Q: What does GGA-PBEsol give for hafnium titanium oxide (HfTiO4) (#109)?
A: The volume is 11.5 Å3/atom.

Task: estimate the vdW-DF2 result for the Pt-Ni-Sn compound PtNiSn2 (#99).
Answer: volume 21.8 Å3/atom

Q: What does GGA-PBEsol give for BaSrTlInI6 (#146)?
A: The volume is 47.2 Å3/atom.

Q: What does r²SCAN give for barium indium phosphide (BaInP) (#129)?
A: The volume is 33.4 Å3/atom.

Q: What does MACE-MPA-0 (machine-learned potential) give for the Ta-Mn-Ru compound Ta3MnRu2 (#123)?
A: The volume is 15.3 Å3/atom.

Q: What does OFR2 give for Fe3AuN (Pm-3m)?
A: The volume is 11.4 Å3/atom.

Q: What does r²SCAN+D4 give for LaInO (P4/nmm)?
A: The volume is 23.7 Å3/atom.

Q: What does MACE-MPA-0 (machine-learned potential) give for LuTaO4 (C2/m)?
A: The volume is 15.0 Å3/atom.
When LuTaO4 (P2/c) is measured, the volume is 11.92 Å³/atom (diffraction).

Q: What does SevenNet-0 (machine-learned potential) give for V4Mn7NiGa4 (P-43m)?
A: The volume is 12.2 Å3/atom.

Q: What does GGA-PBEsol give for the Sc-Ni compound Sc5Ni (#2)?
A: The volume is 20.8 Å3/atom.

Q: What does r²SCAN give for the Co-Au-Sn compound CoAuSn4 (#166)?
A: The volume is 22.1 Å3/atom.

Q: What does r²SCAN give for lanthanum iridium telluride (La6IrTe2) (#189)?
A: The volume is 30.9 Å3/atom.

Task: estimate the rev-vdW-DF2 result for SiTe2 (#72).
Answer: volume 33.5 Å3/atom

Task: estimate the HSE result for lutetium scandium copper oxide (LuSc2CuO6) (#2).
Answer: volume 11.4 Å3/atom

Q: What does HSE give for TaNb3Ni16Al4 (P-43m)?
A: The volume is 12.1 Å3/atom.

Task: estimate the GGA-PBEsol result for zirconium tantalum silicide (Zr2TaSi2) (#127).
Answer: volume 17.2 Å3/atom